At the DFT-HSE06 level, tetragonal ordered Mg0.5Hg0.5SnP2 (I-4) shows a theoretical widest gap near the Fermi level of 1.311 eV and a theoretical gap between filled and empty levels of 1.311 eV. According to DFT (LDA), a germanium atom occupying an aluminum lattice site in orthorhombic CuAlSSe (I212121) (site fraction 1/8) has a theoretical widest gap near the Fermi level of 0.478 eV and a theoretical gap between filled and empty levels of 0.000 eV. According to PBEsol0, stannite-type copper cadmium tin selenide (remark: doubtful: differences from other cells or methods may come from unequal k-meshes, smearings or other settings) has a theoretical widest gap near the Fermi level of 1.388 eV and a theoretical gap between filled and empty levels of 1.388 eV. When it is measured, the band gap is 0.89 eV. According to DFT-r2SCAN, a manganese atom occupying an iron lattice site in rhombohedral NaLa2FeO6 (R-3) (site fraction 1/4) has a theoretical widest gap near the Fermi level of 1.286 eV and a theoretical gap between filled and empty levels of 0.155 eV. According to HSE12, a chlorine atom occupying an iodine lattice site in a sheet of ZrS2I2 (site fraction 1/12) has a theoretical widest gap near the Fermi level of 2.743 eV and a theoretical gap between filled and empty levels of 2.743 eV. According to SCAN0, a neutral Cd vacancy (site 3 of 3) in Cd3ZnTe4 (Pm) (32-atom cell) has a theoretical widest gap near the Fermi level of 1.438 eV. According to DFT-HSE06, tetragonal Sr2OPo (P4/nmm) has a theoretical widest gap near the Fermi level of 2.638 eV and a theoretical gap between filled and empty levels of 2.638 eV. According to DFT-r2SCAN, a carbon atom occupying a nitrogen lattice site (site 2 of 2) in arsenopyrite-type iridium pernitride (site fraction 1/24) has a theoretical widest gap near the Fermi level of 0.205 eV and a theoretical gap between filled and empty levels of 0.000 eV. At the DFT-HSE06 level, a neutral P interstitial in Ba4P2S (I41/amd) (28-atom cell) shows a theoretical widest gap near the Fermi level of 1.019 eV and a theoretical gap between filled and empty levels of 0.000 eV. According to evGW0@r2SCAN, orthorhombic BaGa4O7 (Pmn21) has a theoretical widest gap near the Fermi level of 5.267 eV and a theoretical gap between filled and empty levels of 5.267 eV. At the MS0 level, a thallium atom occupying an indium lattice site in tetragonal Ag2InBSe4 (I-4) (site fraction 1/4) shows a theoretical widest gap near the Fermi level of 0.677 eV and a theoretical gap between filled and empty levels of 0.677 eV. According to r2SCAN+D4, monoclinic ordered InTe0.5Se0.375S0.125 (Pm) has a theoretical widest gap near the Fermi level of 0.662 eV and a theoretical gap between filled and empty levels of 0.662 eV. According to B3LYP, orthorhombic Mg2MnGaN4 (Pmn21) has a theoretical widest gap near the Fermi level of 2.055 eV, a theoretical gap between filled and empty levels of 2.055 eV and a largest spin moment on one atom of 1.782 μB. At the DD-RSH-CAM level, Mg substituting for Li (site 3 of 3) in Li3TaO4 (P2/c) (1 in 12) (remark: doubtful: the moment doesn't fit the electron count, so bands are partly filled on this k-mesh) shows a theoretical widest gap near the Fermi level of 5.666 eV, a theoretical gap between filled and empty levels of 0.000 eV, a net spin moment of the cell of 0.750 μB and a largest spin moment on one atom of 0.185 μB. In experiments on undoped Li3TaO4 (alloy, Fm-3m), the band gap is 4.65 eV. At the BLYP level, TiGeO4 (Cmmm) shows a theoretical widest gap near the Fermi level of 1.277 eV and a theoretical gap between filled and empty levels of 1.277 eV. According to DFT-HSE06, a neutral vacant titanium site in orthorhombic Pb3Ti2SnO9 (Pmm2) (calculated in a cell of 30 atoms) has a theoretical widest gap near the Fermi level of 2.111 eV and a theoretical gap between filled and empty levels of 0.382 eV.